First-principles data

At the HSE06@PBE level, KGaCl2Br2 (C2/m) (on the lattice of TlGaCl2Br2) shows a calculated bandgap of 2.75 eV.
As measured, Mg0.5Zn0.5O (alloy) has a band gap of 4.5 eV (film, metastable solid solution). According to HSE06@PBE, ordered Mg0.5Zn0.5O (R3m) (+0.8% biaxial strain in the (0001) plane) has a calculated bandgap of 3.31 eV.
According to PBE+D4, Al3BAs4 (P-43m) has a calculated bandgap of 0.59 eV.
According to vdW-DF-C09, MgCdZnO3 (P21) (-3% biaxial strain in the (001) plane) has a calculated bandgap of 0.87 eV.
At the GW (G0W0@PBE) level, tetragonal PbTiO3 (+1.2% uniaxial strain along [001]) shows a calculated bandgap of 3.84 eV.
At the HSE06 level, AlScCl6 (R3) shows a calculated bandgap of 5.31 eV.
In experiments on BN (F-43m), the band gap is 6.4 eV (cubic). At the HSE03 level, c-BN shows a calculated bandgap of 5.53 eV.
At the HSE06@PBE level, BiAlO3 (R3m) (-2.4% biaxial strain in the (0001) plane) shows a calculated bandgap of 3.99 eV.
According to PBE, Li2GeWSe6 (R3) has a calculated bandgap of 0.00 eV.
According to r2SCAN+rVV10, AuCu3Sn4 (C2) has a calculated bandgap of 0.00 eV.
According to PW91, HfSi3C2Ge2 (P3m1) (at 16 GPa) has a calculated bandgap of 0.00 eV.
According to PBE+D3(BJ), ordered MoS1.5Te0.5 (Imm2) (+2.25% biaxial strain in the (010) plane) has a calculated bandgap of 0.19 eV.
At the r2SCAN+SOC level, PbZnSSe (R3m) shows a calculated bandgap of 0.99 eV.
According to PBE, AlGa3P4 (P-43m) (+2.4% biaxial strain in the (001) plane, other dimensions held) has a calculated bandgap of 1.33 eV.
According to PBEsol, LiBiHf2O6 (R3) (on the lattice of LiBiTi2O6) has a calculated bandgap of 2.47 eV.
According to PBE0, Mg2ZrGeO6 (Pmm2) has a calculated bandgap of 4.61 eV.
According to PBE, ordered Sn0.5Ge0.5Se2 (P-3m1) has a calculated bandgap of 0.00 eV.
At the BLYP level, ordered Ga0.2Al0.8P0.2As0.8 (R3m) (+2% biaxial strain in the (0001) plane) shows a calculated bandgap of 1.05 eV.
According to LDA, ordered Hf0.5Zr0.5NiSi2 (Pm) has a calculated bandgap of 0.00 eV.
When GaAl2N3 (alloy, P63mc) is measured, the band gap is 4.87 eV (film, optical transmittance and reflectance). At the HSE06@PBE level, GaAl2N3 (Immm) (+1% biaxial strain in the (001) plane) shows a calculated bandgap of 3.67 eV.
According to HSE06@PBE, ZnCdRh4O8 (F-43m) has a calculated bandgap of 2.33 eV.
At the PBE+D3(BJ) level, W2Mo2S5Se3 (Pm) shows a calculated bandgap of 0.78 eV.
At the PBE0@PBE level, Ge4HfSnO8 (P2/m) shows a calculated bandgap of 3.03 eV.
According to PBE, In3Ga4Sb7 (R3m) has a calculated bandgap of 0.00 eV.
According to PBE+D3(BJ), Ge2CO2 (I-4m2) (-2% biaxial strain in the (001) plane) has a calculated bandgap of 1.55 eV.
Experimentally, CdTe (P63mc) has a band gap of 1.47 eV (film, UV-Vis absorption). At the SCAN level, hexagonal CdTe (P63mc) (+1% uniaxial strain along [1-100]) shows a calculated bandgap of 1.07 eV.
At the HSEsol level, Hf2ZrGeS8 (P-42m) (at 5 GPa) shows a calculated bandgap of 1.43 eV.
Experimentally, GaSe (phase not stated) has a band gap of 2.05 eV (298 K). At the LDA (VWN) level, GaSe (C2/m) shows a calculated bandgap of 0.60 eV.
According to HSE06+D3(BJ), ordered SiS0.5Se1.5 (C2) (on the lattice of Ge2SSe3) has a calculated bandgap of 3.35 eV.
According to AM05, NbMoN2 (P-3m1) (+2% biaxial strain in the (0001) plane, other dimensions held) has a calculated bandgap of 0.00 eV.
At the HSE06@PBE level, GeSi2O6 (C222) (at 6 GPa) shows a calculated bandgap of 6.66 eV.
Experiment gives LaCuOS (P4/nmm) a band gap of 3.1 eV (ZrCuSiAs type, direct). According to GW (G0W0@PBE), LaCuOS (P4/nmm) has a calculated bandgap of 2.50 eV.